Simulation summary

Compound  Space group  measured  Method  Mean atomic volume [Å^3/atom]
Ta₁₀O₁₁  P4/mmm, No. 123  -  r2SCAN  12.9
NiRu₂Os₇Cu₆Zn₂H₂  P3m1, No. 156  -  r2SCAN  12.1
SrPd₃O₄  Pm3̄n, No. 223  volume = 12.36 Å³/atom (diffraction)  r2SCAN+rVV10  12.3
K₈FeW₃O₁₆  P2/m, No. 10  -  r2SCAN+U  17.9
WBAs  Cmcm, No. 63  -  r2SCAN  14.0
BaSrMgWO6  F-43m  -  r2SCAN  12.9
Nd₂AgHg₃  Fmmm, No. 69  -  r2SCAN  24.6
RhCu₃H  P3m1, No. 156  -  LDA  9.8